{"formula": "Co2RuNi", "sg": "P-6m2, no. 187", "xc": "PBE", "remark": "not the ground state", "magnetic moment [μB per atom]": 0.9}
{"formula": "SiWO5", "sg": "I4mm, no. 107", "xc": "vdW-DF-cx", "ΔH_f [eV/atom]": -2.3}
{"formula": "ordered InSe0.5S0.5", "sg": "Pmn21, no. 31", "xc": "PBE", "calculated VBM–CBM gap [eV]": 1.2}
{"formula": "L12 FeNi3", "sg": "Pm-3m", "case": "+1.5% uniaxial strain along [001], other dimensions held", "xc": "r2SCAN", "DOS(E_F) [states/eV per atom]": 0.623, "degree of spin polarisation around E_F [%]": -58.17, "maximum local spin moment [μB]": 3.203, "E_strain [meV/atom]": 2.142, "uniaxial normal stress (compression negative) [GPa]": 4.293, "experiment": "unstrained FeNi3 (Cu3Au type (L1_2), Pm-3m): ordered moment = 2.97 μB (for Fe, 298 K, neutron diffraction and magnetization)"}
{"formula": "wurtzite HgTe", "xc": "PBE", "ρ [g/cm3]": 7.380, "average nearest-neighbor distance [angstrom]": 2.881, "cell parameter a [angstrom]": 4.701, "unit-cell edge length c [angstrom]": 7.718, "mean bond length between the Hg site and its 4 nearest neighbours [angstrom]": 2.884, "experiment": "HgTe (F-43m): density = 8.17 g/cm³"}
{"formula": "HfPtS4", "sg": "P2/m, no. 10", "xc": "HSE03", "calculated VBM–CBM gap [eV]": 1.2}
{"formula": "HfZr3CN3", "sg": "Amm2", "case": "-2.4% uniaxial strain along [001]", "xc": "AM05", "density of states N(E) averaged over approximately E_F ± 0.2 eV [states/eV per atom]": 0.255}
{"formula": "V3CrO8", "sg": "Cmmm, no. 65", "case": "ε_biax = +1.5% in the (001) plane", "xc": "MACE-MPA-0 (machine-learned potential)", "E_strain [meV/atom]": 2.264, "average of the two in-plane principal stresses (tension taken as positive) [GPa]": 2.453}
{"formula": "RhCo3", "sg": "P-6m2", "xc": "PBEsol", "volume per atom [Å3/atom]": 11}
{"formula": "InB4Sb5", "sg": "R3m, no. 160", "xc": "LDA", "ΔH_f [eV/atom]": 0.4}
{"formula": "MnAuCoNi5", "sg": "Pmmm, no. 47", "xc": "PBE", "magnetic moment [μB per atom]": 0.9}
{"formula": "WGePbO6", "sg": "P2, no. 3", "case": "P = 0.5 GPa", "xc": "HSE06@PBE", "calculated VBM–CBM gap [eV]": 4.8}
{"formula": "MoNiSi", "sg": "F-43m", "xc": "LDA", "density of states N(E) averaged over approximately E_F ± 0.2 eV [states/eV per atom]": 1.410, "⟨v_F⟩ [10⁵ m/s]": 1.912, "degree of spin polarisation around E_F [%]": 11.64, "maximum local spin moment [μB]": 0.556}
{"formula": "O3-NaScO2", "sg": "R-3m, no. 166", "case": "ε_biax = +1.5% in the (0001) plane", "xc": "PBEsol", "volume per atom [Å3/atom]": 12, "experiment": "unstrained NaScO2 (R-3m): volume = 11.77 Å³/atom (diffraction)"}
{"formula": "corundum-type In2O3", "sg": "R-3c", "case": "+3% biaxial strain in the (0001) plane, other dimensions held", "xc": "PBE", "directionally averaged hole effective mass (harmonic mean) [m0]": 2.690}
{"formula": "Mn3Co2O5", "sg": "R-3m", "case": "-0.75% biaxial strain in the (11-20) plane", "xc": "PBE", "magnetic moment [μB per atom]": 1.8}
{"formula": "Sc4InAlN6", "sg": "C2/m, no. 12", "case": "uniaxial strain ∥ [001]: +2%, transverse dimensions constant", "xc": "r2SCAN", "static relative permittivity": 49}
{"formula": "rock-salt BaS", "sg": "Fm-3m, no. 225", "case": "uniaxial strain ∥ [001]: +2%, transverse dimensions constant", "xc": "PBE", "softest optical mode frequency at q = 0 (negative if unstable) [cm^-1]": 111.8, "mean clamped-ion dielectric constant": 4.762, "experiment": "unstrained BaS (rock-salt, Fm-3m): electronic permittivity = 4.64"}
{"formula": "As2AlB3N6", "sg": "P3m1, no. 156", "xc": "r2SCAN+D3(BJ)", "volume per atom [Å3/atom]": 11}
{"formula": "SnGe2SiO8", "sg": "Cmmm, no. 65", "case": "ε_[100] = -1.5%, uniaxial", "xc": "PBEsol", "softest optical mode frequency at q = 0 (negative if unstable) [cm^-1]": 144.6, "mean clamped-ion dielectric constant": 4.216, "directionally averaged long-wavelength refractive index": 2.053}
{"formula": "Ti", "sg": "P6/mmm", "case": "at 12 GPa", "xc": "PBE", "cell parameter a [angstrom]": 4.429, "unit-cell edge length c [angstrom]": 2.749, "ρ [g/cm3]": 5.105, "average nearest-neighbor distance [angstrom]": 2.621, "shortest center-to-vertex distance in the Ti coordination polyhedron [angstrom]": 2.557, "distance from Ti to its farthest first-shell neighbor [angstrom]": 2.903, "experiment": "Ti (α, hexagonal close-packed, P63/mmc) at ambient pressure: density = 4.51 g/cm³ (298 K); Ti (ω, hexagonal, P6/mmm) at ambient pressure: a = 4.625, c = 2.813 Å (298 K)"}
{"formula": "BaPbZr2O6", "sg": "Cm, no. 8", "case": "ε_biax = -2.25% in the (100) plane", "xc": "PBEsol", "distance from Zr to its farthest first-shell neighbor [angstrom]": 2.161, "out-of-plane strain normal to (100) [%]": 1.961}
{"formula": "TiTa5Ru6", "sg": "P2/m, no. 10", "case": "P = 12 GPa", "xc": "PBEsol", "volume per atom [Å3/atom]": 15}
{"formula": "hexagonal LaCl3", "sg": "P63/m", "xc": "HSE06", "calculated VBM–CBM gap [eV]": 5.6, "experiment": "band gap = 7.0 eV"}
{"formula": "In2AlAs3", "sg": "P3m1, no. 156", "xc": "PBEsol", "calculated lowest direct bandgap [eV]": 0.175}
{"formula": "half-Heusler LiAlGe", "xc": "MACE-MPA-0 (machine-learned potential)", "ΔH_f [eV/atom]": -0.3}
{"formula": "Sn6BiAs3", "sg": "R-3m, no. 166", "xc": "PET-OMat-S (machine-learned potential)", "volume per atom [Å3/atom]": 33}
{"formula": "Ca2PbF6", "sg": "P-3m1, no. 164", "case": "ε_biax = +1% in the (11-20) plane", "xc": "PBE", "calculated VBM–CBM gap [eV]": 4.8}
{"formula": "CoZnO2", "sg": "P1, no. 1", "case": "cell parameters taken from MnZnO2", "xc": "PBE", "magnetic moment [μB per atom]": 0.0}
{"formula": "BaSrTi2O6", "sg": "Cm", "xc": "rigid-ion Morse (force field)", "remark": "doubtful", "volume per atom [Å3/atom]": 12}
{"formula": "W2MoO9", "sg": "Cmmm, no. 65", "case": "+1.12% [001]/[100] shear strain", "xc": "PBEsol", "E_strain [meV/atom]": 0.316, "shear stress component [GPa]": 0.670}
{"formula": "ordered GaSe0.5S0.5", "sg": "P3m1, no. 156", "xc": "PBE+D3(BJ)", "electron effective mass m* [m0]": 0.17}